Computed values

We ran BEEF-vdW on Mg3CdB8 (P6/mmm) and found that its average DOS within approximately ±0.4 eV of the Fermi level is 0.216 states/eV per atom, its Voigt–Reuss–Hill shear modulus is 99.86 GPa, its aggregate Young's modulus Y (VRH) is 245.0 GPa, its c11 is 407.7 GPa, its c12 is 73.96 GPa and its c13 is 37.78 GPa.

When HfPd3 (Pm-3m, no. 221) is calculated with HISS, the average DOS within approximately ±0.4 eV of the Fermi level is 0.185 states/eV per atom.

When Y6InBiO2 (Fm-3m, no. 225) is calculated with DFT (PBEsol), the average DOS within approximately ±0.4 eV of the Fermi level is 0.825 states/eV per atom.

We ran DFT (PBEsol) on B2 TiRu (Pm-3m, no. 221) and found that its average DOS within approximately ±0.4 eV of the Fermi level is 0.289 states/eV per atom, its Voigt–Reuss–Hill shear modulus is 115.8 GPa, its aggregate Young's modulus Y (VRH) is 298.3 GPa, its c11 is 446.0 GPa, its c12 is 128.4 GPa and its c44 is 93.58 GPa.

When Au4Pb4BiSb3 (P-43m, no. 215) is calculated with SCAN (remark: doubtful), the average DOS within approximately ±0.4 eV of the Fermi level is 0.314 states/eV per atom.

We ran DFT (LDA) on LaCr2SiGeC (P4mm, no. 99) and found that its average DOS within approximately ±0.4 eV of the Fermi level is 0.666 states/eV per atom, its DOS spin polarization near EF is 6.18 % and its largest on-site spin moment is 1.525 μ_B.

We ran HISS on Y4Hf3ZrAs4 (C2/m) and found that its average DOS within approximately ±0.4 eV of the Fermi level is 0.677 states/eV per atom.

We ran DFT (r2SCAN) on Mg2CdSc6In3 (C2/m) and found that its average DOS within approximately ±0.4 eV of the Fermi level is 0.799 states/eV per atom.

We ran hybrid DFT (HSE06) on CoAgNi4Ga2 (I4/mmm, no. 139) and found that its average DOS within approximately ±0.4 eV of the Fermi level is 0.284 states/eV per atom, its DOS spin polarization near EF is -24.81 %, its maximum phonon frequency at Γ (simulation cell) is 284.8 1/cm, its largest on-site spin moment is 2.020 μ_B and its E_mix (ref. CoNi2Ga and AgNi2Ga, both P4/mmm) is 30.79 meV per atom.

We ran DFT (r2SCAN) on Mg4Sc3Ag (Im-3m, no. 229) and found that its average DOS within approximately ±0.4 eV of the Fermi level is 0.811 states/eV per atom.

When TaVIr2O8 (Immm) (-1% biaxial strain in the (001) plane) is calculated with N12, the average DOS within approximately ±0.4 eV of the Fermi level is 0.481 states/eV per atom and the largest on-site spin moment is 0.000 μ_B.

When CuGe2As3 (Cm, no. 8) is calculated with optB88-vdW, the average DOS within approximately ±0.4 eV of the Fermi level is 0.141 states/eV per atom.

When monoclinic wolframite-type CuWO4 (+1% (010) biaxial strain) is calculated with vdW-DF-cx (remark: not the ground state; doubtful: the run may have ended in a false, metastable or unconverged electronic or spin state), the average DOS within approximately ±0.4 eV of the Fermi level is 0.430 states/eV per atom and the largest on-site spin moment is 0.000 μ_B. As measured, unstrained CuWO4 (P-1) has an ordered moment of 0.67 μB (for Cu).

We ran LDA+SOC on MoGeO2 (C2/m, no. 12) (remark: doubtful) and found that its average DOS within approximately ±0.4 eV of the Fermi level is 0.410 states/eV per atom.

We ran hybrid DFT (HSE06) on half-Heusler MgCuSb (F-43m, no. 216) and found that its average DOS within approximately ±0.4 eV of the Fermi level is 0.091 states/eV per atom.

We ran DFT (PBEsol) on Ti8Fe2ZnCd (I4/mmm) (+1.5% uniaxial strain along [001]) and found that its average DOS within approximately ±0.4 eV of the Fermi level is 0.818 states/eV per atom, its strain energy is 1.129 meV per atom and its σ_uniaxial (tensile > 0) is 1.463 GPa.

When Sc8Zr2ZnHg (I4/mmm, no. 139) (-2% uniaxial strain parallel to [110]) is calculated with DFT (PBEsol), the average DOS within approximately ±0.4 eV of the Fermi level is 1.338 states/eV per atom, the strain energy is 2.261 meV per atom and the σ_uniaxial (tensile > 0) is -1.699 GPa.

When TaPdSi (Pnma, no. 62) is calculated with DFT (PBEsol), the average DOS within approximately ±0.4 eV of the Fermi level is 0.520 states/eV per atom, the Voigt–Reuss–Hill shear modulus is 89.63 GPa, the aggregate Young's modulus Y (VRH) is 237.3 GPa, the ν_VRH is 0.324, the polycrystalline longitudinal elastic wave velocity vl is 5.388 km s⁻¹ and the transverse elastic wave velocity in the polycrystal is 2.752 km s⁻¹.

We ran r²SCAN+D3(BJ) on Re4S3Se5 (P3m1) (remark: doubtful: a missing or small moment may come from starting with too little spin, or none) and found that its average DOS within approximately ±0.4 eV of the Fermi level is 0.876 states/eV per atom.

We ran r²SCAN+D3(BJ) on AgC2Se2O6F6 (P-1, no. 2) and found that its average DOS within approximately ±0.4 eV of the Fermi level is 0.155 states/eV per atom and its maximum phonon frequency at Γ (simulation cell) is 1191 1/cm.

We ran vdW-DF-cx on Cu3Ge (Pm-3m, no. 221) and found that its average DOS within approximately ±0.4 eV of the Fermi level is 0.302 states/eV per atom.

When HfSn3S6Te2 (P3m1, no. 156) is calculated with r²SCAN+D3(BJ), the average DOS within approximately ±0.4 eV of the Fermi level is 0.171 states/eV per atom.

When WPt2Cu (Cmmm) is calculated with DFT (r2SCAN), the average DOS within approximately ±0.4 eV of the Fermi level is 0.475 states/eV per atom.

When HfIn5Pt4 (C2/m, no. 12) is calculated with DFT (r2SCAN), the average DOS within approximately ±0.4 eV of the Fermi level is 0.252 states/eV per atom, the Voigt–Reuss–Hill shear modulus is 48.23 GPa, the aggregate Young's modulus Y (VRH) is 128.8 GPa, the maximum phonon frequency at Γ (simulation cell) is 184.8 1/cm, the E_mix (ref. Hf3Pt2 and In3Pt2, both P-3m1) is -52.03 meV per atom and the ν_VRH is 0.336.